Simulation summary

Task: estimate the r²SCAN result for TiPt₁₂Sn₃ (space group P4/mmm).
Answer: interband imaginary permittivity ε″ at 3 eV 21 and interband imaginary permittivity ε″ at 5 eV 8.2

Q: What does r²SCAN give for NiPt8Au2 (space group C2/m)?
A: The modulus of the Ni atomic spin moment with SO coupling is 1.18 μ_B, the modulus of the Pt atomic spin moment with SO coupling is 0.14 μ_B and the net spin magnetic moment including spin–orbit interaction is 2.22 μB per formula unit.

Task: estimate the r2SCAN+rVV10 result for C₅H₂AgN₅ (space group Pna2₁).
Answer: c-axis hole mass mh,c 4.0 m_0 and hole effective mass along [100] 4.3 m_0

Q: What does r²SCAN give for Ba₄Sn₃O₁₀ (space group I4/mmm)?
A: The energy offset between the first and second valence bands is 0.00 eV.

Q: What does HSE give for Rb3Ag2PdF9 (space group P-3m1)?
A: The theoretical spin-resolved band gap (one channel) is 2.54 eV.

Q: What does r2SCAN+rVV10 give for CaY₄Bi₅ (space group Immm)?
A: The interband imaginary permittivity ε″ at 3 eV is 12 and the interband imaginary permittivity ε″ at 5 eV is 8.4.

Task: estimate the r2SCAN + SOC result for TiTaFe₄ (space group F4̄3m).
Answer: titanium orbital moment m_orb for S ∥ a -0.037 μ_B, tantalum orbital moment m_orb for S ∥ a -0.011 μ_B and iron orbital moment m_orb for S ∥ a 0.048 μ_B

Task: estimate the r2SCAN+rVV10 result for La8Ir3AuTe4 (space group R-3m).
Answer: maximum ρλ over the transport axes 27.1 ×10⁻¹⁶ Ω m²

Q: What does r²SCAN give for Tl₂CuMn₂Se₆ (space group C2/m)?
A: The modulus of the Cu atomic spin moment with SO coupling is 0.36 μ_B, the modulus of the Mn atomic spin moment with SO coupling is 3.50 μ_B, the modulus of the Se atomic spin moment with SO coupling is 0.20 μ_B and the net spin magnetic moment including spin–orbit interaction is 5.28 μB per formula unit.

Task: estimate the r²SCAN result for Sc₃Pd₂Ge₄ (space group C2/m).
Answer: single-crystal elastic constant C46 0.7 GPa

Task: estimate the r²SCAN result for Pd₅Cd (space group Cmmm).
Answer: E_form -0.20 eV/atom

Q: What does HSE give for Ca₂CdN₂ (space group I4/mmm)?
A: The theoretical band gap is 0.87 eV.

Task: estimate the r2SCAN+rVV10 result for Sb₁₆Te₃ (space group R3̄m).
Answer: 5s orbital population per Sb atom (occupied states) 1.8, barycentre of the filled part of the Sb 5s band referenced to the Fermi energy -9.51 eV, 5p orbital population per Sb atom (occupied states) 3.1, barycentre of the filled part of the Sb 5p band referenced to the Fermi energy -3.58 eV, 5s orbital population per Te atom (occupied states) 1.9 and barycentre of the filled part of the Te 5s band referenced to the Fermi energy -11.83 eV

Task: estimate the r²SCAN result for Co3Ir (space group Imm2).
Answer: single-crystal elastic constant C44 76.6 GPa, single-crystal elastic constant C55 124 GPa and single-crystal elastic constant C66 115 GPa

Q: What does r²SCAN give for Pt₁₁Al₅ (space group P2/m)?
A: The single-crystal elastic constant C44 is 112 GPa, the single-crystal elastic constant C55 is 65.4 GPa, the single-crystal elastic constant C66 is 119 GPa, the single-crystal elastic constant C15 is -0.5 GPa, the single-crystal elastic constant C25 is -6.0 GPa and the single-crystal elastic constant C35 is -2.6 GPa.

Q: What does r²SCAN give for Mg₇Pd₂In₂ (space group Immm)?
A: The DOS at EF is 0.28 per eV per atom.

Task: estimate the r²SCAN result for HfTiGa2 (space group I41md) (remark: With all its spins parallel, the crystal lies 10 meV per spin above this order in r2SCAN, which is far less than in the model. So its spins don't follow the model, and none of these values can be relied on).
Answer: mean local plus induced spin moment per Ti atom 0.54 μ_B

Task: estimate the r2SCAN+rVV10 result for Sc₂CBr₂ (space group R3̄m).
Answer: zz component of the Br electric-field-gradient tensor in its principal axis system 6.55 ×10²¹ V/m², ηQ(Br) 0.00, magnitude of CQ(Br) 48.9 MHz and highest Br NQR frequency 24.4 MHz

Task: estimate the r²SCAN result for RhPd₃B₂ (space group C2/m).
Answer: DOS at EF 0.28 per eV per atom

Task: estimate the r²SCAN result for Ba4LaRu3O12 (space group Cm).
Answer: hole eff. mass (b direction) 11 m_0

Task: estimate the r²SCAN result for Hf2IrAl3 (space group P63/mmc).
Answer: reflectance at 450 nm 43 %, reflectance at 550 nm 50 %, reflectance at 633 nm 53 % and reflectance at 650 nm 54 %

Q: What does r²SCAN give for CaNiSiN (space group P4/nmm)?
A: The C_abs/V of a small sphere in water (400–700 nm) is 19 μm²/μm³ and the C_abs/V of a small sphere in water (700–1350 nm) is 9.6 μm²/μm³.

Task: estimate the HSE result for BaHfN₂ (space group I4̄2d).
Answer: theoretical smallest direct gap 3.11 eV, theoretical Eg^SOC 3.04 eV and theoretical smallest same-k valence-to-conduction gap with SOC 3.04 eV
In experiments on BaHfN2 (P4/nmm), the smallest direct gap is 2.18 eV (298 K, diffuse reflectance) and the band gap is 2.17 eV (polycrystal, optical absorption edge).

Task: estimate the r²SCAN result for SrZn₂GaAl (space group I4mm).
Answer: average Bader volume of Sr 19.2 Å^3, average Bader volume of Zn 20.9 Å^3, average Bader volume of Ga 24.6 Å^3 and average Bader volume of Al 17.1 Å^3

Q: What does r2SCAN+rVV10 give for KAuCl₄ (space group P2₁/c)?
A: The energy above the ground-state hull is 0.0 meV atom⁻¹, the cohesive energy is 2.83 eV/atom, the ρ is 3.88 g/cm3 and the formation energy per atom including spin-orbit coupling is -1.175 eV/atom.
When KAuCl4 (P21/c) is measured, the density is 3.75 g/cm³ (monoclinic) and the formation enthalpy is -609 kJ/mol (isoperibol solution calorimetry).

Task: estimate the r²SCAN result for ordered IrSn₀.₅Si₀.₅ (space group Pmmn).
Answer: L* 76, a* (CIELAB colour) 0.00, CIELAB b* (+ yellow, − blue) 3 and colour coordinate C* (CIELAB) 3

Task: estimate the r²SCAN result for Rb₆PoO₆ (space group R3̄).
Answer: zz component of the O electric-field-gradient tensor in its principal axis system 13.1 ×10²¹ V/m², ηQ(O) 0.05, magnitude of CQ(O) 8.11 MHz and highest O NQR frequency 2.43 MHz

Q: What does r2SCAN+U give for Cu3Mn4O12 (space group Immm)?
A: The maximum ρλ over the transport axes is 174 ×10⁻¹⁶ Ω m² and the spin polarisation of the current is 60 %.

Q: What does r2SCAN+U give for ordered Ba₀.₅Sr₀.₅Fe₂O₄ (space group P3̄1m)?
A: The ratio of bulk to shear moduli (K/G) is 2.73, the longitudinal wave velocity is 5.55 km/s, the transverse wave speed cT is 2.75 km/s, the Debye sound velocity vD is 3.09 km/s, the Debye temperature TD is 374 K and the κ_min is 1.0 W m⁻¹ K⁻¹.

Q: What does r2SCAN+rVV10 give for K₃Tm₂BiSe₆ (space group C2/m)?
A: The 4p orbital population per Se atom (occupied states) is 4.9 and the DOS-weighted average of E − E_VBM over occupied Se 4p states is -1.56 eV.

Q: What does r²SCAN give for LaAsO3 (space group P21/c)?
A: The E_form is -2.67 eV/atom.

Task: estimate the r²SCAN result for Sr₂FeCrAsO₃ (space group P4/nmm).
Answer: ratio of bulk to shear moduli (K/G) 1.52, longitudinal wave velocity 5.74 km/s, transverse wave speed cT 3.40 km/s, Debye sound velocity vD 3.76 km/s, Debye temperature TD 452 K and κ_min 1.1 W m⁻¹ K⁻¹